DFT results

magnesium carbodiimide (space group R$\bar{3}$m, No. 166); DFT (PBE) (remark: without LO-TO splitting); highest phonon wavenumber at q = 0 (without LO–TO splitting): 2120 1/cm
yttrium monosulphide (space group Fm$\bar{3}$m, No. 225), with the lattice vectors of YSe; DFT (PBEsol) (remark: without LO-TO splitting); highest phonon wavenumber at q = 0 (without LO–TO splitting): 232 1/cm
ordered W$_{0.5}$Mo$_{0.5}$S$_2$ (space group P$\bar{6}$m2, No. 187), biaxially strained by +1.2% in the (0001) plane; PBE+D3(BJ) (remark: without LO-TO splitting); highest phonon wavenumber at q = 0 (without LO–TO splitting): 462 1/cm
EuGe2-type barium silicide; MACE-MPA-0 (machine-learned potential) (remark: without LO-TO splitting); highest phonon wavenumber at q = 0 (without LO–TO splitting): 346 1/cm [observed: BaSi2 (orthorhombic, Pnma): highest zone-centre phonon 486 cm⁻¹ (film, Raman microscopy)]
Zr$_2$SiAs (space group Pmn2$_1$, No. 31); PET-MAD-S 1.6 (machine-learned potential) (remark: without LO-TO splitting); highest phonon wavenumber at q = 0 (without LO–TO splitting): 340 1/cm
CsKAgScCl$_6$ (space group F$\bar{4}$3m, No. 216); PET-OMAD-S (machine-learned potential) (remark: without LO-TO splitting); highest phonon wavenumber at q = 0 (without LO–TO splitting): 303 1/cm
cobalt monoboride (space group Cmcm, No. 63), +2.4% uniaxial deformation along [100]; PET-OMat-S (machine-learned potential) (remark: without LO-TO splitting); highest phonon wavenumber at q = 0 (without LO–TO splitting): 700 1/cm
ZnZrO3 (space group R3c); rigid-ion Morse (force field) (remark: without LO-TO splitting); highest phonon wavenumber at q = 0 (without LO–TO splitting): 866 1/cm
TiCoAl (space group P3m1, No. 156); EAM (force field) (remark: doubtful: it relaxed to a cell whose proportions differ from the given one's by over 8%; without LO-TO splitting); highest phonon wavenumber at q = 0 (without LO–TO splitting): 276 1/cm
ordered W$_{0.5}$Mo$_{0.5}$O$_3$ (space group P42$_1$2, No. 90); MACE-MPA-0 (machine-learned potential) (remark: without LO-TO splitting); highest phonon wavenumber at q = 0 (without LO–TO splitting): 1028 1/cm
AlCu (space group P$\bar{6}$m2, No. 187), -1% uniaxial deformation along [1$\bar{1}$00]; DFT (PBEsol) (remark: without LO-TO splitting); highest phonon wavenumber at q = 0 (without LO–TO splitting): 336 1/cm
γ-indium(II) selenide, -3% uniaxial deformation along [0001]; DFT-LDA (remark: without LO-TO splitting); highest phonon wavenumber at q = 0 (without LO–TO splitting): 228 1/cm [observed: unstrained InSe (gamma (layered), R3m): highest zone-centre phonon 227 cm⁻¹ (Raman)]
B2 YRh (space group Pm-3m); DFT (PBE) (remark: without LO-TO splitting); highest phonon wavenumber at q = 0 (without LO–TO splitting): 138 1/cm
Mg$_4$CdZnO$_6$ (space group P$\bar{3}$m1, No. 164); PET-OMat-S (machine-learned potential) (remark: without LO-TO splitting); highest phonon wavenumber at q = 0 (without LO–TO splitting): 619 1/cm
δ-tungsten mononitride (space group P$\bar{6}$m2, No. 187), biaxially strained by -0.75% in the (0001) plane; DFT (PBEsol) (remark: without LO-TO splitting); highest phonon wavenumber at q = 0 (without LO–TO splitting): 490 1/cm
ordered K0.5Li0.5HSe (space group P-4m2); DFT (PBEsol) (remark: without LO-TO splitting); highest phonon wavenumber at q = 0 (without LO–TO splitting): 2226 1/cm